At the PBE level, orthorhombic PtSi [No. 62] shows a lattice parameter a of 5.648 Å, a b of 3.639 Å and a c-axis length of 5.982 Å. Experiment gives it a = 5.61, b = 3.6, c = 5.95 Å (powder, X-ray diffraction, on the paper's own axes).
At the PBE level, the (11-20) surface of InGaAlP3 [P3m1] (6.0 Å film) shows a surface energy of 0.73 J/m2.
At the LDA level, Al4AsP3 [No. 186] (remark: doubtful: it includes the strain energy of another functional's geometry) shows an E_f of -0.57 eV per atom.
According to r2SCAN+D3(BJ), I substituting for Se (site 1 of 3) in In3GaSe3S [P3m1] (1 in 12) (remark: doubtful) has a net spin magnetisation per cell of 0.333 μ_B and a largest local magnetic moment (spin contribution) of 0.018 μ_B.
According to PET-MAD-S 1.6+D3(BJ) (machine-learned potential), CsGeBr2Cl [No. 8] has an E_f of -1.48 eV per atom.
According to r²SCAN, GeSb2Se2Te2 [R-3m] (remark: doubtful: the average over energy may be far from the value at the Fermi level itself, and can even change the other way) has a density of states N(E) averaged over approximately E_F ± 0.4 eV of 0.302 states/eV per atom.
According to PBE, a (101)-oriented surface of bct In (10.8 Å film) has an E_vac − E_F of 3.55 eV. In the lab, In (tetragonal, I4/mmm) shows a work function of 4.12 eV.
At the PBEsol level, AlInN2 [P4/mmm] shows a ΔH_mix relative to AlN (Fm-3m) and InN (Fm-3m) of 270.3 meV/atom.
At the PBE+D3 level, Al2GaP3 [No. 44] shows a bulk modulus of 85 GPa.
According to PBEsol, a (10-10)-oriented surface of MnCo [No. 166] (4.2 Å film) (remark: doubtful) has a surface energy of 3.41 J/m2.
According to PBEsol, B1 CdO (remark: doubtful) has a shear modulus (VRH average) of 52.57 GPa, an E_Hill of 140.6 GPa, an elastic tensor component C11 of 220.2 GPa, an elastic tensor component C12 of 105.2 GPa, an elastic tensor component C44 of 49.55 GPa and a Poisson's ratio (Voigt–Reuss–Hill average) of 0.337.
According to PET-OMat-S (machine-learned potential), a (100)-oriented surface of Cu6Ni [No. 12] (8.4 Å film) has a surface energy of 1.66 J/m2.
At the PBE level, a (11-20)-oriented surface of Na6SbBi [No. 187] (13.6 Å film) (remark: doubtful: the gap is so narrow that the bands may be crossed or inverted) shows a computed minimum vertical band gap of 0.039 eV.
At the PBE+D3(BJ) level, Sn2S3Se [No. 8] shows a mean atomic volume of 23.3 A^3/atom.
At the LDA level, Zn2CdMgO4 [No. 6] shows a shear modulus (VRH average) of 32.54 GPa and an E_Hill of 90.34 GPa.
According to optB88-vdW, a 2D sheet of Ga2In4TeSe5 [No. 8] (2 layers) (remark: doubtful) has a conduction band minimum below the vacuum level of 5.05 eV.